DFT results

With DFT-HSE06, we obtain for the manganese tin fluoride MnSnF6 (R-3, No. 148) a calculated min. direct gap of 3.96 eV and a calculated band-gap energy (incl. SOC) of 3.96 eV. With r2SCAN+rVV10, we obtain for Zr2Se3S3 (Pm) a calculated min. direct gap of 1.01 eV. With DFT-HSE06, we obtain for Cd2O4Si (Pnma, No. 62) a calculated min. direct gap of 3.42 eV, a theoretical density of 4.79 g/cm^3 and a signed distance to the hull of all other phases (positive above) of 7 meV/atom. Calculations on CaO3S (R-3, No. 148) with DFT-HSE06 yield a calculated min. direct gap of 6.40 eV. Calculations on the cesium zinc tin phosphide Cs2Zn3SnP4 (Cm, No. 8) with DFT-HSE06 yield a calculated min. direct gap of 0.82 eV. With DFT-HSE06, we obtain for the magnesium iridium bromide MgIrBr6 (C2, No. 5) a calculated min. direct gap of 0.45 eV. With r2SCAN+U, we obtain for FeMgO8P2Sr (P-1, No. 2) a calculated min. direct gap of 3.33 eV and a calculated band-gap energy (incl. SOC) of 3.32 eV. Calculations on the copper cadmium oxide Cu2CdO4 (I4_1/a, No. 88) with r2SCANh yield a calculated min. direct gap of 1.43 eV, a theoretical density of 6.82 g/cm^3 and a signed distance to the hull of all other phases (positive above) of 2 meV/atom. Calculations on corundum-type O3V2 with DFT-HSE06 yield a calculated min. direct gap of 1.83 eV. When O3V2 (monoclinic, antiferromagnetic insulator, C2/c) is measured, the band gap is 0.75 eV (single crystal, optical conductivity). With r2SCANh, we obtain for the lutetium zinc gallium oxide LuZnGaO4 (R3m, No. 160) a calculated min. direct gap of 3.78 eV, a calculated band-gap energy (incl. SOC) of 3.74 eV, a theoretical density of 7.46 g/cm^3 and a signed distance to the hull of all other phases (positive above) of 40 meV/atom. Calculations on the zinc gold gallium sulfide ZnAuGaS3 (Cm, No. 8) with r2SCAN+rVV10 yield a calculated min. direct gap of 0.75 eV. With DFT-HSE06, we obtain for the cesium lithium titanium oxide Cs2Li2TiO4 (P-1, No. 2) a calculated min. direct gap of 5.83 eV.